I1 Li1 O6 Pb1 [P312] by r2SCAN+rVV10 => calculated min. direct gap 0.82 eV
Li4PbS4 [I-42m] by HSE06 => calculated min. direct gap 2.75 eV
Cl2 S2 Ta1 [P-1] by HSE06 => calculated min. direct gap 2.48 eV
Sr2AlH4I3 [P21] by HSE06 => calculated min. direct gap 4.65 eV
I1 Lu1 Te1 [Pmmn] by HSE06 => calculated min. direct gap 1.99 eV
Pd(NO3)2 (palladium(II) nitrate) [P21/c] by HSE06 => calculated min. direct gap 3.54 eV
Rb2SnTeO6 [R3] by HSE06 => calculated min. direct gap 4.37 eV
LiLa2VO6 [R-3] by HSE06 => calculated min. direct gap 3.43 eV
2H-BaNiO3 [P63/mmc] by r2SCAN+U => calculated min. direct gap 2.00 eV
La3 P1 S3 [R3c] by HSE06 => calculated min. direct gap 1.63 eV
Cr1 O9 S1 U1 [P21/c] by HSE06 => calculated min. direct gap 3.87 eV
brannerite-type magnesium metavanadate [C2/m] by HSE06 => calculated min. direct gap 4.15 eV
potassium lutetium iodide K3LuI6 [R3] by r2SCAN+rVV10 => calculated min. direct gap 4.24 eV
Br1 La1 N1 [C2/m] by HSE06 => calculated min. direct gap 1.33 eV
As2 Cl9 Cs3 [P-3m1] by HSE06 => calculated min. direct gap 3.21 eV
defect chalcopyrite zinc gallium selenide by HSE06 => calculated min. direct gap 2.57 eV; vs experiment: band gap 2.2 eV (defect chalcopyrite, 298 K, approximate)
lead mercury chloride PbHgCl6 [C2] by HSE06 => calculated min. direct gap 2.46 eV
HfCl2 (hafnium dichloride) [R-3m] by HSE06+D3 => calculated min. direct gap 2.28 eV, ρ 6.91 g cm⁻³, energy above the convex hull of competing phases 4 meV per atom
K2TeS2 [Cmc21] by HSE06 => calculated min. direct gap 1.89 eV
Au2ZrCl6 [C2/m] by r2SCAN+rVV10 => calculated min. direct gap 1.63 eV
Au1 Cs1 I4 O12 [P-1] by HSE06 => calculated min. direct gap 3.18 eV; vs experiment: Au1 Cs1 I4 O12 (C2): band gap 2.6 eV
Bi2ZnTiO6 (bismuth zinc titanate) [I4mm] by HSE06 => calculated min. direct gap 3.82 eV
chalcopyrite lithium aluminum telluride by HSE06 => calculated min. direct gap 3.13 eV
sodium calcium vanadium oxide NaCaVO4 [Cmcm] by HSE06 => calculated min. direct gap 5.34 eV